Task: estimate the RPBE result for Al3Pt2 (P-3m1) (remark: not checked against measurements).
Answer: λ 0.183, transport e-ph coupling strength in the a direction, λ_tr,a 0.182, transport EPC constant λ_tr (c axis) 0.171 and ω_log 18.8 meV

Q: What does r²SCAN with spin–orbit coupling give for L10 ZnPt (remark: not checked against measurements)?
A: The λ is 0.163, the transport e-ph coupling strength in the a direction, λ_tr,a is 0.154, the transport EPC constant λ_tr (c axis) is 0.189 and the ω_log is 11.9 meV.

Task: estimate the r2SCAN result for In3Ni2 (P-3m1) (remark: not checked against measurements).
Answer: λ 0.159, transport e-ph coupling strength in the a direction, λ_tr,a 0.174, transport EPC constant λ_tr (c axis) 0.157 and ω_log 14.5 meV

Q: What does PBEsol give for Ni2HfSi2 (I4/mmm) (remark: not checked against measurements)?
A: The λ is 0.291, the transport e-ph coupling strength in the a direction, λ_tr,a is 0.314, the transport EPC constant λ_tr (c axis) is 0.329 and the ω_log is 18.8 meV.

Q: What does r²SCAN with spin–orbit coupling give for cubic Laves phase YAl2 (remark: not checked against measurements)?
A: The λ is 0.350, the transport electron-phonon coupling constant λ_tr is 0.359 and the ω_log is 22.4 meV.

Q: What does RPBE give for PbHf2C MAX phase (remark: not checked against measurements)?
A: The λ is 0.389, the transport e-ph coupling strength in the a direction, λ_tr,a is 0.412, the transport EPC constant λ_tr (c axis) is 0.403 and the ω_log is 14.8 meV.

In experiments on Ag (Fm-3m), the electron–phonon coupling constant is 0.11 (tunnelling).
Q: What does RPBE give for fcc Ag (remark: not checked against measurements)?
A: The λ is 0.160, the transport electron-phonon coupling constant λ_tr is 0.144 and the ω_log is 11.1 meV.

Task: estimate the PBEsol result for Rh3Y2Ge (R-3m) (remark: not checked against measurements).
Answer: λ 0.450, transport e-ph coupling strength in the a direction, λ_tr,a 0.428, transport EPC constant λ_tr (c axis) 0.459 and ω_log 13.9 meV

Task: estimate the r2SCAN result for Cu2LiGe (Fm-3m) (remark: not checked against measurements).
Answer: λ 0.375, transport electron-phonon coupling constant λ_tr 0.383 and ω_log 12.7 meV

Task: estimate the r²SCAN with spin–orbit coupling result for Ni2ZrSi2 (I4/mmm) (remark: not checked against measurements).
Answer: λ 0.299, transport e-ph coupling strength in the a direction, λ_tr,a 0.325, transport EPC constant λ_tr (c axis) 0.334 and ω_log 21.5 meV

In experiments on Nb (Im-3m), the electron–phonon coupling constant is 1.04 (bcc, tunnelling, proximity electron tunneling spectroscopy).
Q: What does r²SCAN with spin–orbit coupling give for Nb (Im-3m) (remark: not checked against measurements; the phonons aren't converged)?
A: The λ is 1.65, the transport electron-phonon coupling constant λ_tr is 1.49 and the ω_log is 10.5 meV.

Q: What does RPBE give for GaPdLi2 (F-43m) (remark: not checked against measurements)?
A: The λ is 0.432, the transport electron-phonon coupling constant λ_tr is 0.442 and the ω_log is 13.1 meV.

As measured, Al (Fm-3m) has an electron–phonon coupling constant of 0.38 (by McMillan's formula, inverted McMillan formula from Tc and the Debye temperature).
Task: estimate the r2SCAN result for Al (Fm-3m) (remark: not checked against measurements).
Answer: λ 0.393, transport electron-phonon coupling constant λ_tr 0.323 and ω_log 26.7 meV

Q: What does RPBE give for Ti2PbC (P63/mmc) (remark: not checked against measurements)?
A: The λ is 0.338, the transport e-ph coupling strength in the a direction, λ_tr,a is 0.377, the transport EPC constant λ_tr (c axis) is 0.391 and the ω_log is 24.4 meV.

Q: What does r2SCAN give for rock-salt TiN (Fm-3m) (remark: not checked against measurements)?
A: The λ is 0.757, the transport electron-phonon coupling constant λ_tr is 1.05 and the ω_log is 33.2 meV.

Task: estimate the PBEsol result for MgAlSi (Pnma) (remark: not checked against measurements).
Answer: λ 0.346, transport e-ph coupling strength in the a direction, λ_tr,a 0.334, λ_tr along the b axis 0.342, transport EPC constant λ_tr (c axis) 0.344 and ω_log 21.3 meV

Q: What does r2SCAN give for AuCu3-type YIn3 (Pm-3m) (remark: not checked against measurements)?
A: The λ is 0.531, the transport electron-phonon coupling constant λ_tr is 0.530 and the ω_log is 11.2 meV.

Q: What does r²SCAN with spin–orbit coupling give for Au3Zr (Pmmn) (in the setting with a < b) (remark: not checked against measurements)?
A: The λ is 0.509, the transport e-ph coupling strength in the a direction, λ_tr,a is 0.494, the λ_tr along the b axis is 0.563, the transport EPC constant λ_tr (c axis) is 0.568 and the ω_log is 8.69 meV.

Q: What does r2SCAN give for A15 SnMo3 (Pm-3n) (remark: not checked against measurements)?
A: The λ is 0.476, the transport electron-phonon coupling constant λ_tr is 0.465 and the ω_log is 20.4 meV.

Q: What does r2SCAN give for FeB-type TiSi (Pnma) (remark: not checked against measurements)?
A: The λ is 0.120, the transport e-ph coupling strength in the a direction, λ_tr,a is 0.120, the λ_tr along the b axis is 0.124, the transport EPC constant λ_tr (c axis) is 0.119 and the ω_log is 30.1 meV.

Q: What does RPBE give for AlWB MAB phase (remark: not checked against measurements)?
A: The λ is 0.263, the transport e-ph coupling strength in the a direction, λ_tr,a is 0.261, the λ_tr along the b axis is 0.280, the transport EPC constant λ_tr (c axis) is 0.256 and the ω_log is 22.8 meV.

Task: estimate the PBEsol result for Al3Os2 (I4/mmm) (remark: not checked against measurements).
Answer: λ 0.235, transport e-ph coupling strength in the a direction, λ_tr,a 0.245, transport EPC constant λ_tr (c axis) 0.245 and ω_log 19.0 meV

Q: What does r2SCAN give for rock-salt YS (Fm-3m) (remark: not checked against measurements)?
A: The λ is 0.712, the transport electron-phonon coupling constant λ_tr is 1.01 and the ω_log is 14.6 meV.

Task: estimate the r2SCAN result for L12 Ir3Zr (remark: not checked against measurements).
Answer: λ 0.320, transport electron-phonon coupling constant λ_tr 0.323 and ω_log 16.9 meV

Q: What does PBEsol give for PtAg3 (Pm-3m) (remark: not checked against measurements)?
A: The λ is 0.133, the transport electron-phonon coupling constant λ_tr is 0.126 and the ω_log is 11.8 meV.

Q: What does PBEsol give for Au2YSi2 (I4/mmm) (remark: not checked against measurements)?
A: The λ is 0.361, the transport e-ph coupling strength in the a direction, λ_tr,a is 0.388, the transport EPC constant λ_tr (c axis) is 0.351 and the ω_log is 12.8 meV.

Task: estimate the RPBE result for A15 AlMo3 (remark: not checked against measurements).
Answer: λ 0.326, transport electron-phonon coupling constant λ_tr 0.335 and ω_log 23.4 meV

Q: What does PBEsol give for δ-Al3Pd2 (P-3m1) (remark: not checked against measurements)?
A: The λ is 0.193, the transport e-ph coupling strength in the a direction, λ_tr,a is 0.202, the transport EPC constant λ_tr (c axis) is 0.181 and the ω_log is 21.2 meV.

Task: estimate the RPBE result for B2 ScAg (Pm-3m) (remark: not checked against measurements).
Answer: λ 0.314, transport electron-phonon coupling constant λ_tr 0.367 and ω_log 11.1 meV

Task: estimate the RPBE result for CaNi2Ge2 (I4/mmm) (remark: not checked against measurements).
Answer: λ 0.443, transport e-ph coupling strength in the a direction, λ_tr,a 0.519, transport EPC constant λ_tr (c axis) 0.423 and ω_log 11.7 meV

When Ga2Au (Fm-3m) is measured, the electron–phonon coupling constant is 0.442 (fluorite, single crystal, by McMillan's formula, from measured Tc, assuming mu* = 0.1).
Q: What does r²SCAN with spin–orbit coupling give for Ga2Au (Fm-3m) (remark: not checked against measurements)?
A: The λ is 0.558, the transport electron-phonon coupling constant λ_tr is 0.522 and the ω_log is 9.26 meV.

Q: What does r2SCAN give for Rh2CaGe2 (I4/mmm) (remark: not checked against measurements)?
A: The λ is 0.213, the transport e-ph coupling strength in the a direction, λ_tr,a is 0.221, the transport EPC constant λ_tr (c axis) is 0.214 and the ω_log is 17.5 meV.